First-principles data

According to PET-MAD-S 1.6 (machine-learned potential), trigonal MgZn2PAs (P3m1) has a lowest zone-center optical phonon frequency (negative if imaginary) of 83.58 cm^-1.

As measured, YMnO3 (hexagonal YMnO3 type, P63cm) has an ordered moment of 3.5 μB (for Mn, neutron diffraction). According to DFT-PBE, rhombohedral yttrium manganese oxide YMnO3 (R-3c) has a largest on-site spin moment of 3.278 Bohr magnetons.

According to DFT-PBEsol, rhombohedral MgGeSSe (R3m) has an effective mass of electrons of 0.27 m_0.

Experiment gives unstrained Ba2YNbO6 (Fm-3m) a band gap of 3.8 eV (powder, diffuse reflectance). According to HSE06@PBE, cubic barium yttrium niobium oxide Ba2YNbO6 (Fm-3m) (biaxially strained by -0.75% in the (001) plane) has a calculated minimum direct band gap of 4.877 eV.

At the DFT-PBEsol level, cubic Li-Ag-Al compound Li2AgAl (F-43m) shows an electronic DOS in a window of about ±0.2 eV centered on the Fermi energy of 0.319 states/eV per atom and an average electron speed at the Fermi level of 10.00 10⁵ m/s.

At the PBE0@PBE level, Ga4TeSe2S (P3m1) (-0.5% uniaxial strain along [11-20]) shows a calculated energy gap of 1.67 eV.

At the DFT (r2SCAN) level, rhombohedral yttrium lutetium oxide YLuO3 (R-3c) shows an effective mass of electrons of 0.49 m_0.

According to DFT-PBE, trigonal Al3PAs2 (P3m1) has a directional harmonic mean hole mass ⟨1/m_h*⟩⁻¹ of 0.266 m_0.